Simulation summary

[GFN1-xTB (tight binding)] GeSi5 in C2/m, -1.5% uniaxial strain along [001], other dimensions held: strain energy per atom = 2.697 meV atom⁻¹, stress along the uniaxial loading direction (positive for tension) = -2.619 GPa
[PBE+D3(BJ)] rock-salt lithium hydride, +3% strain applied along the [110] axis: atomic volume = 7.5 A^3/atom; vs measured: unstrained LiH (Fm-3m): volume 8.16 Å³/atom (diffraction)
[PBEsol] Ba2ClF2I in P4mm, no. 99, +1% strain applied along the [110] axis: strain averaged over the two transverse directions = -0.350 %
[PBE] AsBi3Ga2In2 in R3m, no. 160: atomic volume = 34.2 A^3/atom
[GFN1-xTB (tight binding)] InGaAl2P4 in P3m1, +3% biaxial strain in the (0001) plane: strain energy per atom = 17.06 meV atom⁻¹, average in-plane stress (tensile positive) = 3.799 GPa
[PET-OMat-S (machine-learned potential)] As4Ba3Cd2 in C2/m, no. 12: formation energy = -0.84 eV per atom
[PBEsol] GeSb2Se4, nanosheet (remark: doubtful: the gap is so narrow that the bands may be crossed or inverted): calculated direct gap Eg,dir = 0.351 eV
[PET-OMat-S (machine-learned potential)] Ga2Hf3W3 in R32, no. 155, biaxial ε∥ = +1.5%, (0001) plane: strain energy per atom = 3.540 meV atom⁻¹, average in-plane stress (tensile positive) = 2.310 GPa